First-principles data

According to r²SCAN, Co₂Ga₁₀HU₂ [Cm, #8] (non-spin-polarized) has a volume per atom of 15.8 Å3/atom.
At the PBE level, CaC2-type lutetium dicarbide [I4/mmm, #139] shows a volume per atom of 12.8 Å3/atom.
According to r²SCAN, Ni₃RhSb₈ [P2/m, #10] has a volume per atom of 21.5 Å3/atom.
At the r²SCAN level, Cs3Cd2Cl2F5 [I4/mmm] shows a volume per atom of 22.7 Å3/atom.
At the r²SCAN level, B₂CsO₆V [Pmn2₁, #31] shows a volume per atom of 14.5 Å3/atom.
Experiment gives Rb2SnO2 (P212121) a volume of 24.10 Å³/atom (diffraction). According to r2SCAN+rVV10, Rb2SnO2 [P21/c] has a volume per atom of 24.2 Å3/atom.
At the r²SCAN level, BaAl2 [Fd-3m] shows a volume per atom of 25.6 Å3/atom.
At the r²SCAN level, IrPt₅Sn₂ [I4mm, #107] shows a volume per atom of 16.2 Å3/atom.